First-principles data

Compound; Space group; Case; Functional; Remark; Result; measured
TaRu; -; (010) film, about 10 Å thick, with Co for the outermost Ru; mBEEF; -; "density of states within about 0.2 eV of the Fermi energy 0.769 states/eV per atom; spin polarization ratio near the Fermi energy -8.08 %; maximum site-projected spin moment 1.304 μB"; -
FePt4Zn; P4/mmm; (110) face, 3.9-Å-thick slab; r²SCAN; doubtful: it includes the strain energy of another functional's geometry; surface energy 2.06 J m-2; -
Rh4Co; I4/m; -; SevenNet-0 (machine-learned potential); -; bulk modulus B_0 248 GPa; -
Ta3Mo; Fm-3m; neutral vacant Mo site, 32-atom simulation cell; GGA-PBEsol; -; density of states within about 0.4 eV of the Fermi energy 1.074 states/eV per atom; -
V9Ir; C2/m; (010) surface, 8.4 Å film; r²SCAN+rVV10; -; density of states within about 0.2 eV of the Fermi energy 1.153 states/eV per atom; -
MoPt4; I4/m; -; GGA-PBEsol; -; cell volume per atom 14.9 A^3/atom; -
HoTlSe2; R-3m; -; SevenNet-0 (machine-learned potential); -; cell volume per atom 29.3 A^3/atom; -
SnPS3; P2_1/c; P-site Se, 1 out of 8; r²SCAN; -; "total magnetization of the cell 1 μB; maximum site-projected spin moment 0.428 μB"; -
CaNi2Ga; C2/m; Ca-site Ti (20-fold site), 1 out of 9; DFT-LDA; -; "density of states within about 0.4 eV of the Fermi energy 0.644 states/eV per atom; total magnetization of the cell 0.000 μB; maximum site-projected spin moment 0.000 μB"; -
ordered Sn0.25Si0.25Ge0.5; C222; neutral Sn-on-Ge antisite (site 1 of 2), 24-atom simulation cell; RS-DDH; -; "calculated maximum bandgap in the neighbourhood of the Fermi energy 0.562 eV; calculated energy separation between the highest filled and lowest empty states 0.562 eV"; -
Ba4Ga3Ge; Pmm2; neutral vacant Ga site (site 2 of 3), 32-atom simulation cell; r²SCAN; -; largest displacement of a host atom 0.214 Å; -
silicon-III; -; Ir substitutional, 1 out of 64; r²SCAN; -; "lattice parameter a 6.634 Å; average bond length at the dopant site (4 nearest neighbors) 2.341 Å; per-atom volume change ΔV/V_0 -0.619 %"; -
CrB-type HfPt; -; neutral vacant Pt site, 24-atom simulation cell; mBEEF; -; density of states within about 0.4 eV of the Fermi energy 0.545 states/eV per atom; -
ZnBi2F12; -; F-site O (site 2 of 6) in a sheet, doped with 2.78% oxygen; DFT-LDA; -; total magnetization of the cell 1 μB; -
La5Ir2; C2/c; (001) surface, 10.9 Å film; optB88-vdW; -; electron work function 2.30 eV; -
Se (selenium); Pm-3m; (111) face, 12.9-Å-thick slab; vdW-DF3-opt1; -; electron work function 5.26 eV; Se (gray, P3121): work function 5.9 eV (listed as electronic, not thermal, work function)
Ca2CoNi3P4; P-4m2; neutral Ca-on-Co antisite, 40-atom simulation cell; HSE; -; maximum site-projected spin moment 1.802 μB; -
Ta2WTeS5; Cm; -; r²SCAN+D3(BJ); -; formation enthalpy -0.96 eV atom⁻¹; -
Co2N (dicobalt nitride); Pnnm; (100) face, 4.2-Å-thick slab; WC; doubtful: it includes the strain energy of another functional's geometry; surface energy 3.04 J m-2; -
MnFeGe; Pmmn; (010) face, 7.5-Å-thick slab; SevenNet-l3i5 (machine-learned potential); -; surface energy 1.36 J m-2; -
Sc3AsTe3; P2_1/m; neutral vacant As site, pure-element reservoirs, 28-atom supercell; HSE; doubtful: it includes the strain energy of another functional's geometry; E_form 3.97 eV; -
TiW4; I4/m; -; BLYP; -; calculated energy gap 0.00 eV; -
Sr3MgAl8; R3m; neutral vacant Mg site, pure-element reservoirs, 48-atom supercell; TM; doubtful: it includes the strain energy of another functional's geometry; E_form 1.02 eV; -
ordered MgZr0.5Ti0.5; P4mm; (110) face, 10.5-Å-thick slab; DFT-LDA; doubtful: it includes the strain energy of another functional's geometry; surface energy 1.42 J m-2; -
Pb3O4 (lead(II,IV) oxide); P2_1/c; -; r²SCAN+rVV10; -; cell volume per atom 18.3 A^3/atom; Pb3O4 (Pbam): volume 18.12 Å³/atom (5 K, diffraction)
ThFe2Si2; I4/mmm; -; GGA-PBEsol; -; "lattice parameter a 4.001 Å; unit cell dimension c 9.514 Å; mass density 8.723 g cm⁻³; average nearest-neighbor distance ⟨d_NN⟩ 2.434 Å; shortest interatomic distance d_min 2.266 Å"; a = 4.038, c = 9.82 Å (diffraction)
CdZn2Te3; Imm2; (010) face, 13.2-Å-thick slab; r²SCAN+D4; -; CBM depth below vacuum 3.53 eV; -
MgAg2TiS4; I-4; S-site Br, 1 out of 16; SevenNet-0 (machine-learned potential); -; ΔE_sub -0.43 eV; -
Hf3Ti4C2N5; R3m; -; PBEsol+DMFT; -; "long-time d-shell moment in the paramagnet (maximum over sites) 0.109 μB; largest equal-time local magnetic moment of any d shell 1.469 μB"; -
VWGeSi3; Amm2; -; r²SCAN+rVV10; -; density of states within about 0.4 eV of the Fermi energy 0.312 states/eV per atom; -
TiPd3; I4/mmm; (100) face, 5.8-Å-thick slab; HSE; -; density of states within about 0.2 eV of the Fermi energy 0.614 states/eV per atom; -
IrSF; P3m1; -; rVV10; -; "directional harmonic mean hole mass ⟨1/m_h*⟩⁻¹ 0.949 mₑ; shear modulus (VRH average) 35.00 GPa; Hill-averaged Young's modulus 88.43 GPa; elastic constant C11 198.1 GPa; elastic constant C12 59.98 GPa"; -